Q: What does HLE16 give for LiScRhSb (space group F-43m)?
A: The directionally averaged hole effective mass (harmonic mean) is 0.377 m0.

Task: estimate the PET-OMat-S (machine-learned potential) result for the Y-Ni-Pd-Ga compound Y2NiPdGa (space group #44).
Answer: isotropic shear modulus μ (Hill approximation) 28.78 GPa, modulus of elasticity (Hill average) 78.05 GPa, Poisson's ratio (Hill) 0.356, longitudinal sound velocity vl (polycrystalline) 4.312 km/s, S-wave velocity of the polycrystalline material 2.039 km/s and elastic Debye temperature θD 252.5 K

Task: estimate the OFR2 result for the Ca-Nb-In compound CaNb2In4 (space group #139).
Answer: atomic volume 21.8 Å³/atom

Task: estimate the M06-SX result for the copper mercury tin selenide Cu2HgSnSe4 (space group #42).
Answer: calculated band-gap energy 0.55 eV
Experiment gives Cu2HgSnSe4 (tetragonal, I-42m) a band gap of 0.17 eV.

Q: What does r2SCAN meta-GGA give for Ga2CaGeO6 (space group #148)?
A: The atomic volume is 12.1 Å³/atom.

Q: What does HSE06 hybrid DFT give for SnGe3Se2Te2 (space group #160)?
A: The calculated Eg^dir is 0.752 eV.

Task: estimate the DFT-LDA result for BiCaSeS (space group #160).
Answer: DOS within ~0.2 eV of EF 0.571 states/eV per atom and average Fermi velocity 4.271 10⁵ m/s

Task: estimate the LMBJ result for Na2SeS (space group #186) (+1.6% biaxial strain parallel to (10-10), zero out-of-plane strain).
Answer: directionally averaged hole effective mass (harmonic mean) 1.536 m0

Q: What does MACE-MPA-0 (machine-learned potential) give for AlB2-type NbB2 (+3.6% biaxial strain parallel to (10-10), zero out-of-plane strain)?
A: The ΔE vs. the undeformed cell is 48.72 meV per atom and the average in-plane stress (σxx + σyy)/2 (tensile > 0) is 21.70 GPa.

Q: What does MS-B86bl give for Sn7S2Se2Te3 (space group #12)?
A: The atomic volume is 28.6 Å³/atom.

Q: What does DFT (PBEsol) give for La2Co2PbGe3Si2 (space group C2)?
A: The atomic volume is 18.7 Å³/atom.

Task: estimate the r2SCAN meta-GGA result for the Ru-Ni compound Ru4Ni5 (space group #139).
Answer: DOS within ~0.2 eV of EF 1.452 states/eV per atom, isotropic shear modulus μ (Hill approximation) 122.3 GPa, modulus of elasticity (Hill average) 318.2 GPa, elastic tensor component C11 454.9 GPa, elastic tensor component C12 127.8 GPa and elastic tensor component C13 204.2 GPa

Q: What does r2SCAN meta-GGA give for SrSiO3 (space group #221)?
A: The ΔHf is -3.03 eV atom⁻¹.
Experiment gives SrSiO3 (C2/c) a formation enthalpy of -1633.9 kJ/mol (298 K).

Q: What does HSE06 hybrid DFT give for the Mn-Fe-Sn compound MnFeSn (space group #62) ((001) biaxial strain, ε = -3.6%)?
A: The DOS within ~0.4 eV of EF is 0.327 states/eV per atom, the spin polarization around the Fermi energy is -25.11 % and the maximum local spin moment is 3.770 Bohr magnetons.

Q: What does SOGGA give for the Sr-Cd-Bi compound SrCd5Bi4 (space group #164) (uniaxially strained by +1% along [11-20], zero transverse strain)?
A: The DOS within ~0.2 eV of EF is 0.278 states/eV per atom.

Q: What does DFT (PBEsol) give for the Rb-Cu-Bi compound RbCu4Bi3 (space group #123)?
A: The ΔHf is 0.07 eV atom⁻¹.

Task: estimate the r2SCAN+rVV10 result for the tin cadmium sulfide Sn2CdS3 (space group #139) (remark: without LO-TO splitting).
Answer: maximum zone-center phonon frequency (no LO-TO splitting) 262 cm-1

Task: estimate the HSE06 hybrid DFT result for the barium strontium lead oxide Ba3Sr2PbO6 (space group #5) (in the Ba3Sr2CaO6 lattice).
Answer: calculated band-gap energy 3.36 eV

Task: estimate the r2SCAN+D3(BJ) result for NaLiZnS2 (space group P3m1) (remark: doubtful: it includes the strain energy of another functional's geometry).
Answer: ΔHf -1.32 eV atom⁻¹

Task: estimate the DFT (PBEsol) result for the Ir-Co compound IrCo4 (space group #12) (-0.8% strain applied along the [100] axis).
Answer: cell parameter a 8.254 Å, lattice parameter b 2.554 Å, unit cell dimension c 6.117 Å, mass per unit volume 12.77 g/cc, mean NN distance 2.438 Å and minimum first-shell distance around Co 2.420 Å

Task: estimate the r2SCAN meta-GGA result for the Y-Zn compound Y2Zn17 (space group #166) (+2.4% biaxial strain parallel to (0001), zero out-of-plane strain).
Answer: mean NN distance 2.621 Å, minimum first-shell distance around Zn 2.557 Å and first-shell Zn bond distance (max.) 3.219 Å

Q: What does SevenNet-0 (machine-learned potential) give for AgCuZnGeTe4 (space group I-4) (remark: without LO-TO splitting)?
A: The maximum zone-center phonon frequency (no LO-TO splitting) is 183 cm-1.

Q: What does DFT (PBEsol) give for the scandium tantalum cobalt silicide ScTaCoSi2 (space group #12) (8 GPa)?
A: The atomic volume is 13.9 Å³/atom.

Task: estimate the r2SCAN meta-GGA result for the cadmium zirconium sulfide CdZr3S (space group #63).
Answer: atomic volume 21.0 Å³/atom

Task: estimate the HSE06 hybrid DFT result for the rubidium silver carbide RbAgC2 (space group #131).
Answer: calculated Eg^dir 3.801 eV and median optical excitation energy 7.949 eV

Q: What does HSE06 hybrid DFT give for MgSr2BaSb2O (space group #107) (remark: doubtful: it includes the strain energy of another functional's geometry)?
A: The ΔHf is -1.43 eV atom⁻¹.

Q: What does DFT-LDA give for the hafnium zirconium nitride HfZr4N5 (space group #139)?
A: The ΔHf is -2.44 eV atom⁻¹.

Task: estimate the r2SCAN meta-GGA result for Pb3STeSe (space group #12) (+2.4% biaxial strain parallel to (100), zero out-of-plane strain).
Answer: effective mass of electrons 0.17 m0

Q: What does HSE06 hybrid DFT give for TiK2Br4I2 (space group #12) (1.5 GPa)?
A: The cell parameter a is 13.06 Å, the lattice parameter b is 7.275 Å, the unit cell dimension c is 7.383 Å, the mass per unit volume is 4.001 g/cc, the mean NN distance is 2.745 Å and the minimum first-shell distance around I is 2.747 Å.

Q: What does DFT (PBEsol) give for SrPtGe3 (space group I4mm) (-4.5% biaxial strain in the (001) plane, other dimensions held)?
A: The DOS within ~0.2 eV of EF is 0.273 states/eV per atom, the ΔE vs. the undeformed cell is 56.20 meV per atom and the average in-plane stress (σxx + σyy)/2 (tensile > 0) is -10.97 GPa.

Task: estimate the DFT (PBEsol) result for the europium copper arsenide EuCuAs (space group #129).
Answer: DOS within ~0.2 eV of EF 1.520 states/eV per atom, spin polarization around the Fermi energy 96.09 %, maximum local spin moment 6.563 Bohr magnetons and energy relative to the I41md phase 48.74 meV per atom
Experimentally, EuCuAs (P63/mmc) has an ordered moment of 6.95 μB (for Eu, at 1.5 K, by neutron diffraction, on a powder).

Q: What does r2SCAN meta-GGA give for the tantalum niobium nitride TaNbN (space group #8) ((001) biaxial strain, ε = +1.5%)?
A: The cell parameter a is 5.379 Å, the lattice parameter b is 9.319 Å, the unit cell dimension c is 4.897 Å, the mass per unit volume is 11.69 g/cc, the mean NN distance is 2.164 Å and the minimum first-shell distance around Ta is 2.151 Å.